Calculated properties

LaNi2B2C (lanthanum nickel borocarbide) [I4/mmm, #139]
functional: DFT-r2SCAN
volume: 12 Å³/atom

PdHf2 [I4/mmm, #139]
functional: SevenNet-0 (machine-learned potential)
remark: without LO-TO splitting
top optical phonon: 153 cm-1

Al2GaScN4 [P-42m, #111], +2.4% (001) biaxial strain
functional: DFT-PBEsol
volume: 12 Å³/atom

wurtzite magnesia, keeping the ZnO lattice
functional: HSE06@PBE
computed smallest direct gap: 5.319 eV
expt.: unstrained MgO (Fm-3m): band gap 7.7 eV (direct, optical)

rhombohedral sodium azide, +1.6% biaxial strain in (0001), no Poisson relaxation
functional: r²SCAN+rVV10
energy relative to the unstrained cell: 1.139 meV/atom
mean in-plane stress, positive in tension: 0.869 GPa

Al2GaAsP2 [P3m1, #156]
functional: WC
volume: 22 Å³/atom

Na3LiH4 [Pm-3m]
functional: DFT-PBE
mean electronic relative permittivity: 3.281
long-wavelength refractive index (mean over directions): 1.811
birefringence (extraordinary less ordinary index): 0.000

monoclinic zirconium dioxide [P2_1/c, #14]
functional: PET-OMAD-S (machine-learned potential)
shear modulus (Hill average): 83.09 GPa
Young's modulus (Hill average): 212.0 GPa
Poisson's ratio (Hill average): 0.275
longitudinal speed of sound in a polycrystal: 6.756 km/s
transverse speed of sound in a polycrystal: 3.761 km/s
elastic Debye temperature: 550.7 K
expt.: shear modulus 97 GPa (monoclinic, polycrystal, extrapolated to zero porosity), Young's modulus 240 GPa (monoclinic, ceramic), Poisson's ratio 0.3 (monoclinic, ceramic); ZrO2 (phase not stated): longitudinal speed of sound 7020 m/s (ceramic, sample density 5.70 g/cm3), transverse speed of sound 3660 m/s (ceramic, sample density 5.70 g/cm3)

CsCl-type GaIr [Pm-3m, #221], keeping the IrAl lattice
functional: DFT-PBE
remark: without LO-TO splitting
top optical phonon: 189 cm-1

sulvanite-type NbCu3Te4
functional: PET-OMAD-S (machine-learned potential)
shear modulus (Hill average): 17.95 GPa
Young's modulus (Hill average): 45.84 GPa
elastic constant C11: 60.05 GPa
elastic constant C12: 21.27 GPa
elastic constant C44: 17.05 GPa
Poisson's ratio (Hill average): 0.277

alpha-quartz silicon dioxide
functional: GW (G₀W₀@PBE)
computed band gap: 8.7 eV
expt.: band gap 8.9 eV (hexagonal, direct)

akimotoite (magnesium metasilicate) [R-3, #148]
functional: DFT-PBEsol
remark: without LO-TO splitting
top optical phonon: 776 cm-1
expt.: highest zone-centre phonon 802 cm⁻¹ (powder, 293 K, Raman spectroscopy)

ordered Sc0.5Ga0.5N [R3m, #160], keeping the ScInN2 lattice
functional: DFT-PBEsol
computed band gap: 1.3 eV

rock-salt SrS [Fm-3m]
functional: r²SCANh
computed band gap: 3.4 eV
expt.: band gap 4.3 eV (face-centred cubic)

ordered In0.5Sc0.5N [P-4m2, #115]
functional: PET-OMat-S (machine-learned potential)
shear modulus (Hill average): 45.62 GPa
Young's modulus (Hill average): 122.1 GPa
elastic constant C11: 214.3 GPa
elastic constant C12: 63.15 GPa
elastic constant C13: 103.4 GPa
elastic constant C33: 161.9 GPa

Be2C (beryllium carbide) [Fm-3m, #225], -3% (001) biaxial strain
functional: GW (G₀W₀@PBE)
computed smallest direct gap: 5.161 eV

ordered Ti0.25Zr0.75N [P4/mmm, #123]
functional: PET-OMat-S (machine-learned potential)
energy of formation: -1.8 eV/atom

GaAs (gallium(III) arsenide), +1.2% (001) biaxial strain
functional: DFT-PBEsol
longitudinal speed of sound in a polycrystal: 4.823 km/s
transverse speed of sound in a polycrystal: 2.847 km/s
elastic Debye temperature: 330.4 K
expt.: unstrained GaAs (F-43m): longitudinal speed of sound 5150 m/s, transverse speed of sound 3.35 km/s (single crystal, 300 K, piezoelectrically active shear mode); unstrained GaAs (cubic, F-43m): Debye temperature 345 K (300 K)

ordered Ge0.25Si0.75 [P3m1, #156], [0001] axis strained uniaxially by -0.5%
functional: SCAN
mean electron mass: 0.28 m_e

AlBAs2 [R3m]
functional: DFT-PBEsol
hole mass (harmonic mean over directions): 0.219 m_e
shear modulus (Hill average): 59.43 GPa
Young's modulus (Hill average): 146.2 GPa
elastic constant C11: 165.6 GPa
elastic constant C12: 42.40 GPa

AlAs (aluminum arsenide), [110] axis strained uniaxially by +3%
functional: HSE06@PBE
computed smallest direct gap: 2.532 eV
expt.: unstrained AlAs (zincblende, F-43m): smallest direct gap 3.14 eV (300 K, transmission)

GaBP2 [P3m1, #156]
functional: DFT-PBEsol
bulk modulus: 112 GPa

Hf2CB [R-3m, #166]
functional: MACE-MPA-0 (machine-learned potential)
energy of formation: -0.7 eV/atom

SiGe [P-6m2]
functional: DFT-PBEsol
elastic constant C33: 188.5 GPa
elastic constant C44: 43.49 GPa
Poisson's ratio (Hill average): 0.220
Vickers hardness (empirical estimate): 8.440 GPa
longitudinal speed of sound in a polycrystal: 6.288 km/s
transverse speed of sound in a polycrystal: 3.768 km/s

Ge2Si [Fm-3m, #225]
functional: MACE-MPA-0 (machine-learned potential)
volume: 20 Å³/atom

HfTi2ZrN4 [P4mm, #99], keeping the ZrTi2NbN4 lattice
functional: revPBE
density of states within about 0.2 eV of the Fermi level: 0.391 states/eV per atom

B3N2As [I-4m2, #119], +0.8% (001) biaxial strain
functional: DFT-HSE06
computed band gap: 1.7 eV

barium metal-I, [111] axis strained uniaxially by +2.4%
functional: DFT (LDA)
resistivity times mean free path, ρλ (in the basal plane): 21.77 10⁻¹⁶ Ω m²
resistivity times mean free path, ρλ (along c): 21.56 10⁻¹⁶ Ω m²
energy relative to the unstrained cell: 3.368 meV/atom
uniaxial stress, positive in tension: 0.862 GPa

TaW2Mo [F-43m]
functional: DFT-r2SCAN
phonon-limited resistivity at 300 K: 5 μΩ cm

fluorite-type lanthanum dihydride [Fm-3m, #225], +3% (001) biaxial strain
functional: DFT (LDA)
density of states within about 0.2 eV of the Fermi level: 0.326 states/eV per atom
mean Fermi velocity: 4.971 10⁵ m/s
energy relative to the unstrained cell: 6.081 meV/atom
mean in-plane stress, positive in tension: 2.416 GPa

L12 Ni3Ge, under 8 GPa pressure
functional: SevenNet-0 (machine-learned potential)
remark: without LO-TO splitting
top optical phonon: 256 cm-1

PbBa3Se4 [Pm-3m, #221]
functional: DFT-PBEsol
density: 5.786 g/cm³
mean distance to the nearest neighbour: 3.225 Å
lattice constant a: 6.450 Å
mean distance from Ba to its 6 nearest neighbours: 3.225 Å
mean distance from Pb to its 6 nearest neighbours: 3.225 Å